ε-TiH₂ in I4/mmm, no. 139, (001) biaxial strain, ε = +1.6%
functional: DFT (r2SCAN)
mean atomic volume: 7.2 Å^3/atom
measured: unstrained TiH2 (I4/mmm): volume 7.25 Å³/atom (diffraction)

GaSbSTe₂, ultrathin sheet
functional: DFT (LDA)
calculated band gap: 0.22 eV

ZnBi₂Te₄, ultrathin sheet, +1.2% in-plane biaxial strain
functional: revPBE
hole eff. mass (directional harmonic avg.): 0.441 m0
E_strained − E_unstrained: 1.470 meV/atom
mean in-plane stress (σ_xx + σ_yy)/2 (negative in compression): 1.016 N/m

TiWAl₆ in P4/mmm, no. 123
functional: DFT (r2SCAN)
bulk elastic modulus: 137 GPa